formula; space group; case; method; remark; V/N [Å^3/atom]; observed
WAu2S4; P-42m; under uniaxial strain of +3% in the [110] direction; PET-OMat-S+D3(BJ) (machine-learned potential); -; 24.4; -
Mn4WVCr2; R-3m; -; DFT-PBEsol; -; 11.5; -
FeIrLi2O4; R-3m; at a pressure of 1.5 GPa; MACE-MPA-0 (machine-learned potential); -; 9.8; -
ordered Ge0.125Sn0.875; P-43m; under uniaxial strain of -0.8% in the [110] direction; optB88-vdW; -; 34.8; -
NbNiSi4; F222; -; optB88-vdW; -; 14.3; -
NiFeMn2; P2/m; -; DFT-PBE; doubtful; 11.3; -
LiBaLaTeO6; F-43m; -; DFT (r2SCAN); -; 12.8; -
Al2TiO5; Cmc21; -; PET-MAD-S 1.6 (machine-learned potential); -; 10.2; -
4H hexagonal metallic silver; -; -; SCC-DFTB (tight binding); -; 19.3; volume = 18.04 Å³/atom (diffraction)
Al3P2As; Imm2; -; PET-OMat-S+D3(BJ) (machine-learned potential); -; 21.0; -
In3SbTe6; R3m; -; rev-vdW-DF2; -; 31.4; -
PbCs2PBr; Cmmm; -; DFT (r2SCAN); -; 43.6; -
Co7Mn; P4/mmm; under uniaxial strain of +1.5% in the [100] direction; DFT-PBEsol; -; 10.3; -
ordered Mg0.5Cd0.5Se0.75Te0.25; Cm; biaxially strained by +2.4% in the (001) plane; LAK; -; 30.7; -
Hf3ZrO8; I-42m; -; DFT-PBEsol; -; 10.9; -
Al5GaP3As3; P3m1; -; PET-OMat-S (machine-learned potential); -; 22.2; -
rock-salt GeC; Fm-3m; -; GFN1-xTB (tight binding); -; 10.6; -
InBN2; R3m; -; DFT-PBEsol; -; 10.4; -
Co; Fm-3m; -; DFT (LDA); -; 10.0; volume = 11.13 Å³/atom (diffraction)
ordered PtNiGe0.5Si1.5; Pm; biaxially strained by +0.8% in the (100) plane; DFT-PBEsol; -; 14.0; -
CuI; P-3m1; -; DFT (LDA); -; 24.8; CuI (F-43m): volume = 29.08 Å³/atom (diffraction)
monoclinic titanium(II) oxide; -; -; SevenNet-l3i5 (machine-learned potential); -; 10.9; volume = 10.80 Å³/atom (diffraction)
Ge5Si7; P3m1; -; GFN1-xTB (tight binding); -; 22.9; -
Ag7In3; P3m1; +0.8% uniaxial strain along [0001]; DFT-PBE; doubtful: the k-mesh, or the interpolation on it, may be too coarse; 20.4; -